Simulation summary

Calculations on Ga replacing In in BaAu$_2$InBi intermetallic (space group I$\bar{4}$m2) (sublattice concentration 1/5) with r²SCAN+SOC yield a density of states within about 0.4 eV of the Fermi level of 0.441 states/eV per atom.
With DFT-r2SCAN, we obtain for O replacing N (site 3 of 5) in Ga$_5$AlN$_5$As (space group Cm) (sublattice concentration 1/15) a lattice constant a of 12.30 Å, a lattice constant b of 3.324 Å, a lattice constant c of 7.919 Å, a mean distance from the doped site to its 4 nearest neighbours of 2.053 Å and a change in volume per atom of 1.153 %.
Calculations on the (11$\bar{2}$0) surface plane of WN$_2$ (tungsten nitride) (space group P6$_4$22) (12.6 Å thick) with HISS+SOC yield a work function of 5.63 eV.
With r²SCAN+rVV10, we obtain for zircon-type ScVO4 (space group I41/amd) a computed widest gap near the Fermi level of 3.016 eV and a computed gap between filled and empty levels of 3.016 eV. As measured, it has an optical gap of 3.49 eV (77 K, lowest band of the luminescence excitation spectrum).
Calculations on the (010) surface plane of Hf$_2$PtGe$_2$ (hafnium platinum germanide) (space group C2/m) (4.0 Å thick) with DFT-PBEsol yield a density of states within about 0.2 eV of the Fermi level of 0.680 states/eV per atom.
With DFT-r2SCAN, we obtain for YbPd3 (space group Pm-3m) (remark: doubtful) a volume of 17.0 Å³ per atom. Experimentally, YbPd3 (Pm-3m) has a volume of 16.41 Å³/atom (diffraction).
Calculations on a neutral Ni vacancy (next to 2 Au and 6 Sn) in InAuNiSn (space group P3m1) (36-atom cell, from the pure elements) with DFT-r2SCAN yield a defect formation energy of 0.86 eV.
With DFT-r2SCAN, we obtain for PtCo$_5$Al$_6$ intermetallic (space group Cmmm) a net moment of 0.19 μB per atom.
With DFT-r2SCAN, we obtain for the (110) surface plane of Ta$_2$SnO$_6$ (tantalum tin oxide) (space group C2/m) (3.5 Å thick) (remark: doubtful: the cell's symmetry or starting geometry may have kept it from a lower structure) an ionization potential of 6.63 eV.
With BLYP, we obtain for the (001) surface plane of RhPt$_2$Pd$_8$ intermetallic (space group C2/m) (11.8 Å thick) a work function of 4.52 eV.
Calculations on the (110) surface plane of Ba$_2$Zr$_3$O$_8$ (barium zirconium oxide) (space group C2/m) (17.2 Å thick) with SG4 yield a computed band gap of 3.73 eV.
Calculations on Hf replacing Sb in famatinite (Cu$_3$SbS$_4$) (sublattice concentration 1/4) with r²SCAN+SOC (remark: doubtful: it includes the strain energy of another functional's geometry) yield a substitution energy of -3.96 eV.
Calculations on the (110) surface plane of CaPtAs (calcium platinum arsenide) (space group Pmc2$_1$) (11.7 Å thick) with DFT-r2SCAN yield a surface energy of 1.20 J/m².
Calculations on the (110) surface plane of VCr intermetallic (space group Imma) (7.0 Å thick) with DFT-r2SCAN yield a density of states within about 0.2 eV of the Fermi level of 0.936 states/eV per atom.
Calculations on Sn replacing Cr (site 2 of 4) in Cr$_2$WMoN$_4$ (chromium tungsten molybdenum nitride) (space group P3m1) (x_Sn = 25%) with HISS yield a density of states within about 0.4 eV of the Fermi level of 0.220 states/eV per atom, a spin polarisation near the Fermi level of -26.31 %, a net spin moment of the cell of 7.867 μB and a largest spin moment on one atom of 2.607 μB.
With DFT-r2SCAN, we obtain for La$_5$YAg$_4$ intermetallic (space group P4/mmm) an energy of formation of -0.20 eV per atom.